Calculated properties

Within r²SCAN, Al4InPAs4 in #160 (-0.75% uniaxial strain along [0001]) is found to have a volume per atom of 23.3 Å^3/atom.
Pd4Ni in I4/mmm (-2% uniaxial strain along [110]) was studied in r2SCAN-L, where its density of states within about 0.2 eV of the Fermi energy equals 1.273 states/eV per atom, its spin polarisation in the vicinity of the Fermi level equals -46.55 % and its largest local spin magnetic moment μ_spin equals 0.946 μB.
Ruddlesden-Popper dibarium stannate (-0.5% uniaxial strain along [001]) was studied in HSE06, where its unit-cell parameter a equals 4.161 Å, its unit-cell parameter c equals 13.20 Å, its theoretical density equals 6.649 g/cc, its ⟨d_NN⟩ equals 2.223 Å, its d_min(O–first shell) equals 2.055 Å and its maximum first-shell bond length around oxygen equals 2.081 Å. Experimentally, Ba2SnO4 (I4/mmm) has a density of 6.4 g/cm³ (nanostructure, experimental, nanocrystalline powder, hydrostatic in toluene). Experimentally, unstrained Ba2SnO4 (I4/mmm) has a = 4.146, c = 13.29 Å (powder X-ray diffraction).
Within r²SCAN, Mg2BaSb2 in #70 is found to have a K_0 of 38 GPa.
Within HSE06, Zn2CuAg in #139 is found to have a calculated E_g of 0.00 eV.
Within HSE06, triniobium germanide (Nb3Ge) in #221 (remark: doubtful: it includes the strain energy of another functional's geometry) is found to have an E_f of -0.29 eV/atom.
Mg4Sr in #87 was studied in HSE06, where its lowest zone-centre optic mode frequency (negative when imaginary) equals 39.64 1/cm.
Within TPSSh, β-trisilicon tetranitride in #176 (+1.5% biaxial strain in the (0001) plane, other dimensions held) is found to have a calculated min. direct gap of 5.558 eV. In the lab, unstrained Si3N4 (cubic spinel, Fd-3m) shows a band gap of 4.8 eV (powder, soft X-ray absorption and emission spectroscopy).
Within EAM (force field), TiW2Ta3 in #156 is found to have a K_0 of 199 GPa.
InRh3 in #221 (on the lattice of Pt3In) was studied in r²SCAN, where its ⟨d_NN⟩ equals 2.838 Å and its mean bond length between the Rh site and its 12 nearest neighbours equals 2.838 Å.
Within PBEsol, Ga2InMn2 in #65 (remark: not the ground state) is found to have a lowest zone-centre optic mode frequency (negative when imaginary) of 45.83 1/cm.
AlScN2 in #166 (-1.6% uniaxial strain along [11-20]) was studied in r²SCAN, where its lowest zone-centre optic mode frequency (negative when imaginary) equals 216.4 1/cm, its isotropic average of the lattice thermal conductivity tensor at 300 K equals 28.80 W m-1 K-1, its κ_lat ⊥ c at 300 K equals 28.69 W m-1 K-1, its c-axis lattice thermal conductivity at 300 K equals 29.03 W m-1 K-1 and its average κ_L at 300 K (isotopically pure) equals 28.81 W m-1 K-1.